Computed values

## Fe3Co4Pd3 (P3m1, no. 156)
MACE-MPA-0 (machine-learned potential) results
G_H: 36.20 GPa
Hill-averaged Young's modulus: 101.0 GPa
elastic stiffness coefficient c11: 219.2 GPa
elastic stiffness coefficient c12: 178.3 GPa
elastic stiffness coefficient c13: 93.03 GPa
elastic stiffness coefficient c33: 288.9 GPa

## Fe3Pt4Al (Pmmm, no. 47)
DFT (PBEsol) results
G_H: 97.63 GPa
Hill-averaged Young's modulus: 255.6 GPa
Poisson's ratio (Voigt–Reuss–Hill average): 0.309
aggregate compressional wave velocity V_P: 4.877 km s⁻¹
aggregate shear-wave velocity V_S: 2.563 km s⁻¹
Debye characteristic temperature from elastic data: 357.4 K

## CsKSnF6 (P312, no. 149)
SevenNet-l3i5 (machine-learned potential) results
G_H: 6.83 GPa
Hill-averaged Young's modulus: 17.87 GPa
elastic stiffness coefficient c11: 32.06 GPa
elastic stiffness coefficient c12: 19.41 GPa
elastic stiffness coefficient c13: 9.18 GPa
elastic stiffness coefficient c33: 15.52 GPa

## Hg3CdSe2Te2 (R3m, no. 160)
Stillinger-Weber (force field) results
G_H: 18.09 GPa
Hill-averaged Young's modulus: 48.05 GPa
elastic stiffness coefficient c11: 72.41 GPa
elastic stiffness coefficient c12: 34.19 GPa
elastic stiffness coefficient c13: 32.50 GPa
elastic stiffness coefficient c33: 76.76 GPa

## Co4Ga3Ge (R-3m)
MACE-MPA-0 (machine-learned potential) results
G_H: 64.23 GPa
Hill-averaged Young's modulus: 172.2 GPa
elastic stiffness coefficient c11: 283.5 GPa
elastic stiffness coefficient c12: 139.6 GPa
elastic stiffness coefficient c13: 119.6 GPa
elastic stiffness coefficient c33: 299.0 GPa

## LiSc2BiO6 (R3, no. 146), R3 atomic arrangement with 12% mixed pairs
MACE-MPA-0 (machine-learned potential) results
G_H: 38.19 GPa
Hill-averaged Young's modulus: 99.74 GPa
elastic stiffness coefficient c11: 173.8 GPa
elastic stiffness coefficient c12: 86.10 GPa
elastic stiffness coefficient c13: 41.58 GPa
elastic stiffness coefficient c33: 115.9 GPa

## ScFeC2 (P4/nmm)
DFT (r2SCAN) results
remark: doubtful
G_H: 96.03 GPa
Hill-averaged Young's modulus: 242.9 GPa
elastic stiffness coefficient c11: 296.0 GPa
elastic stiffness coefficient c12: 164.0 GPa
elastic stiffness coefficient c13: 64.77 GPa
elastic stiffness coefficient c33: 369.2 GPa

## TaAg5 (P-62m)
PET-OMat-S (machine-learned potential) results
G_H: 47.14 GPa
Hill-averaged Young's modulus: 124.3 GPa
elastic stiffness coefficient c11: 200.1 GPa
elastic stiffness coefficient c12: 90.35 GPa
elastic stiffness coefficient c13: 61.96 GPa
elastic stiffness coefficient c33: 200.5 GPa

## MgHgZn2Te4 (Ama2, no. 40)
PET-OMAD-S+D3(BJ) (machine-learned potential) results
G_H: 15.63 GPa
Hill-averaged Young's modulus: 42.25 GPa
highest Gamma-point phonon wavenumber of the calculated cell: 271.1 1/cm
relative energy vs. I-42m ordering: 1.778 meV atom⁻¹
Poisson's ratio (Voigt–Reuss–Hill average): 0.351
aggregate compressional wave velocity V_P: 3.358 km s⁻¹

## CdZn2Te3 (P3m1, no. 156)
DFT (PBEsol) results
G_H: 19.38 GPa
Hill-averaged Young's modulus: 51.01 GPa
elastic stiffness coefficient c11: 75.13 GPa
elastic stiffness coefficient c12: 31.87 GPa
elastic stiffness coefficient c13: 29.23 GPa

## MgSbF5 (Immm, no. 71)
DFT (PBEsol) results
G_H: 31.78 GPa
Hill-averaged Young's modulus: 83.84 GPa
Poisson's ratio (Voigt–Reuss–Hill average): 0.319
aggregate compressional wave velocity V_P: 5.557 km s⁻¹
aggregate shear-wave velocity V_S: 2.866 km s⁻¹
Debye characteristic temperature from elastic data: 389.3 K

## tin dioxide (SnO2) (Pbca, no. 61)
rigid-ion Morse (force field) results
G_H: 95.20 GPa
Hill-averaged Young's modulus: 244.7 GPa
Poisson's ratio (Voigt–Reuss–Hill average): 0.285
aggregate compressional wave velocity V_P: 6.868 km s⁻¹
aggregate shear-wave velocity V_S: 3.767 km s⁻¹
Debye characteristic temperature from elastic data: 539.7 K
experiment: SnO2 (P42/mnm): shear modulus 98 GPa (polycrystal, 293 K), Young's modulus 263 GPa (298 K), Poisson's ratio 0.29 (single crystal, Voigt-Reuss-Hill average of ultrasonic elastic constants), longitudinal speed of sound 6.91 km/s (polycrystal, ultrasonic), transverse speed of sound 3.81 km/s; SnO2 (rutile, P42/mnm): Debye temperature 563 K

## Mg4Pt2Ag (R-3m, no. 166)
PET-OMat-S (machine-learned potential) results
G_H: 32.31 GPa
Hill-averaged Young's modulus: 85.43 GPa
elastic stiffness coefficient c11: 127.2 GPa
elastic stiffness coefficient c12: 67.48 GPa
elastic stiffness coefficient c13: 52.55 GPa
elastic stiffness coefficient c33: 121.5 GPa

## CsPtO6I (P312)
DFT (PBEsol) results
G_H: 23.45 GPa
Hill-averaged Young's modulus: 61.76 GPa
elastic stiffness coefficient c11: 148.3 GPa
elastic stiffness coefficient c12: 77.40 GPa
elastic stiffness coefficient c13: 20.27 GPa
elastic stiffness coefficient c33: 57.58 GPa

## CaIrInSn (Cmc21, no. 36), P = 2 GPa
PET-MAD-S 1.6 (machine-learned potential) results
G_H: 30.93 GPa
Hill-averaged Young's modulus: 82.41 GPa
Poisson's ratio (Voigt–Reuss–Hill average): 0.332
aggregate compressional wave velocity V_P: 3.723 km s⁻¹
aggregate shear-wave velocity V_S: 1.866 km s⁻¹
Debye characteristic temperature from elastic data: 223.2 K

## IrAlO4 (Pmmm, no. 47), Pmmm atomic arrangement with 50% mixed pairs
MACE-MPA-0 (machine-learned potential) results
G_H: 81.27 GPa
Hill-averaged Young's modulus: 212.9 GPa
highest Gamma-point phonon wavenumber of the calculated cell: 661.4 1/cm
relative energy vs. I41md ordering: 42.94 meV atom⁻¹
Poisson's ratio (Voigt–Reuss–Hill average): 0.310
aggregate compressional wave velocity V_P: 6.195 km s⁻¹